Calculated properties

helvine (Be3Mn4Si3O12S) was studied in BLYP, where its volume equals 13 Å³ per atom. As measured, Be3Mn4Si3O12S (P-43n) has a volume of 12.14 Å³/atom (diffraction).
C15 LaRh2 was studied in PBEsol, where its volume equals 18 Å³ per atom. In the lab, it shows a volume of 18.63 Å³/atom (diffraction).
Within r²SCAN+rVV10, GdIn3 (space group Pm-3m) is found to have a volume of 24 Å³ per atom.
Within PBE, defect chalcopyrite ZnGa2Se4 (space group I-4, #82) is found to have a volume of 25 Å³ per atom.
Fe2P-type Pt2Ge was studied in r²SCAN, where its volume equals 16 Å³ per atom.
YNiSi3 (space group Cmmm, #65) was studied in r²SCANh, where its volume equals 16 Å³ per atom. When YNiSi3 (Amm2) is measured, the volume is 16.59 Å³/atom (diffraction).
Within revPBE+D3, Pb7Bi4Se13 (space group C2/m, #12) (remark: D3 may have made this false) is found to have a volume of 29 Å³ per atom. Experimentally, it has a volume of 28.43 Å³/atom (100 K, diffraction).
cubic SiP2 was studied in LDA, where its volume equals 15 Å³ per atom. Measurements on SiP2 (Pa-3) find a volume of 15.28 Å³/atom (diffraction).
CdCl2-type CoCl2 (space group R-3m, #166) was studied in B3LYP (remark: it relaxed far from the starting structure), where its volume equals 32 Å³ per atom. In experiments on it, the volume is 21.09 Å³/atom (diffraction).
3R-CuFeO2 was studied in revPBE+D3, where its volume equals 11 Å³ per atom. In experiments on it, the volume is 11.41 Å³/atom (diffraction).
Within SCAN, Pd (space group Fm-3m) is found to have a volume of 15 Å³ per atom. In the lab, it shows a volume of 14.75 Å³/atom (diffraction).
Within RPBE, cubic BaSnO3 (space group Pm-3m) is found to have a volume of 15 Å³ per atom. In experiments on BaSnO3 (Pm-3m), the volume is 13.87 Å³/atom (diffraction).